DFT results

## In5As3Sb2 [Cm, no. 8]
revTPSS results
remark: doubtful: it includes the strain energy of another functional's geometry
E_f: -0.10 eV/atom

## (11-20)-oriented Ga4AlSb5 surface [R3m, no. 160], 8.7 Å thick
PBEsol results
surface energy σ: 0.56 J m-2

## Re2RuPtSi2 [Pmn21], neutral Pt vacancy, 24-atom cell
PBEsol results
electronic density of states near the Fermi level (within about 0.4 eV): 0.613 states/eV per atom

## GeSiO4 [C2221], (110) surface, 15.2 Å film
PBE results
surface energy σ: 0.90 J m-2

## Ti3Co3GeSi2 [P31m, no. 157], neutral v_{Ti} center, 27-atom supercell, referenced to the pure elements
PBEsol results
E_form: 3.18 eV

## MgGeSSe [R3m, no. 160], neutral v_{S} center, 28-atom host supercell
PBE results
average outward movement of the atoms coordinating the defect site: -0.064 Å
max. displacement of host atoms: 0.438 Å

## GeTe, (100)-oriented slab, thickness t ≈ 12 Å
r2SCAN+rVV10 results
electron affinity χ: 3.85 eV

## YPtGa3 [I-4m2], (100) surface, 8.1 Å film
PBEsol results
calculated E_g: 0.00 eV

## (110)-oriented CdTe surface, 13.8 Å thick
HSE06@PBE results
calculated min. direct gap: 1.960 eV
experiment: bulk CdTe (F-43m): band gap = 1.5 eV (bulk)

## Hf3Zr2C5 [R-3m]
SevenNet-l3i5 (machine-learned potential) results
incompressibility: 231 GPa

## Ni2Cu5 [C2/m], (100) surface, 12.3 Å film
MEAM (force field) results
surface energy σ: 1.43 J m-2

## Mo3WS4Se4 [R3m, no. 160], two-dimensional structure, 2-layer
PBE+D3(BJ) results
cleavage energy E_cl: 0.62 J m-2

## PdAu4 [C2/m]
PBEsol results
volume per atom: 16.5 Å³ per atom

## GeSi3O8 [Cmmm], neutral O vacancy (site 2 of 3), 24-atom cell, from the pure elements
SevenNet-0 (machine-learned potential) results
E_form: 5.60 eV

## TiNbN2 [I41/amd], (001) surface, 10.7 Å film
PBEsol results
electronic density of states near the Fermi level (within about 0.2 eV): 0.428 states/eV per atom

## (11-20)-oriented BaAgAs surface [P63/mmc, no. 194], 9.1 Å thick
r2SCAN results
VBM depth below vacuum: 3.43 eV

## Nb5V2 [C2/m, no. 12]
PBEsol results
electronic density of states near the Fermi level (within about 0.2 eV): 1.527 states/eV per atom
isotropic shear modulus μ (Hill approximation): 25.58 GPa
Young's modulus (Voigt–Reuss–Hill average): 73.30 GPa

## MoSeTe [P-3m1, no. 164], two-dimensional structure, 3-layer
HSE06@PBE results
calculated E_g: 0.89 eV

## Hg3Zn3S5Se [P3m1], In substituting for Zn (site 3 of 3), 1 in 9
PBEsol results
calculated occupied-unoccupied gap: 0.000 eV

## CuInSSe [R3m], (11-20) surface, 4.0 Å film
RPBE results
calculated min. direct gap: 1.507 eV
experiment: bulk CuInSSe (alloy, I-42d): band gap = 1.2 eV

## GeSiN2O [P21, no. 4], S_{N} center (next to 1 Ge and 2 Si), 8.33% S-doped
PBEsol results
lattice parameter a: 5.432 Å
lattice parameter b: 5.055 Å
lattice constant c: 5.456 Å
average distance from the impurity site to the 3 nearest atoms: 2.263 Å
relative change in volume per atom: 3.466 %

## wurtzite GaN [P63mc]
PBEsol+D3 results
volume per atom: 11.7 Å³ per atom
experiment: volume = 11.52 Å³/atom (diffraction)

## ZrTiC2 [R-3m, no. 166], P_{C} center, 12.5% P-doped
PBE results
lattice parameter a: 3.274 Å
lattice constant c: 15.89 Å
average distance from the impurity site to the 6 nearest atoms: 2.410 Å
relative change in volume per atom: 5.606 %

## (100)-oriented HfZrTi2N2 surface [Cmmm, no. 65], 3.5 Å thick
PBEsol results
surface energy σ: 2.25 J m-2